DFT results

crystal; space group; system; experiment; functional; remark; result
WSiGe; Cmme; 2 + 2 superlattice; -; PET-MAD-S 1.6 (machine-learned potential); -; E_f -0.1 eV/atom
Cu4CoNiSn2; Amm2; 1 + 1 superlattice; -; DFT (PBE); -; E_f 0.0 eV/atom
IrPd; P3̄m1, trigonal; 2:2 superlattice; -; DFT (PBE); -; mean density of states in a window of roughly ±0.4 eV centred on EF 1.454 states/eV per atom
Cd2AsBr; -; sheet; -; SevenNet-l3i5+D3(BJ) (machine-learned potential); -; E_f -0.3 eV/atom
ScBiSe2Te; -; sheet; -; MS2; doubtful; conduction band minimum below the vacuum level 4.0 eV
Li2SrNb2O7; I4/mmm; -; -; MACE-MPA-0+D3(BJ) (machine-learned potential); -; E_f -2.8 eV/atom
Li₂Rb₂SeS; Pmm2, orthorhombic; 3:3 superlattice; -; r2SCAN meta-GGA; -; mean S–neighbor distance (4 nearest neighbors) 2.560 angstrom
Cu₃Ni₂Co; P3m1, trigonal; -; -; r2SCAN meta-GGA; -; "mean density of states in a window of roughly ±0.4 eV centred on EF 0.744 states/eV per atom; spin polarisation in the vicinity of the Fermi level -52.33 %; maximum local spin moment 1.920 Bohr magnetons"
fcc Ni; -; -; volume 10.94 Å³/atom (293 K, diffraction); DFT (PBE); -; volume 11 Å³/atom
SnZrSe₂S₂; Cm, monoclinic; 1:1 superlattice; -; r2SCAN+D3(BJ); -; mean density of states in a window of roughly ±0.4 eV centred on EF 0.111 states/eV per atom
MoWSe₄; P6̄m2, hexagonal; -; -; DFT (PBE); doubtful: it includes the strain energy of another functional's geometry; E_f -0.6 eV/atom
MoN; P63/mmc; -; -; DFT (PBE); -; mean density of states in a window of roughly ±0.4 eV centred on EF 0.401 states/eV per atom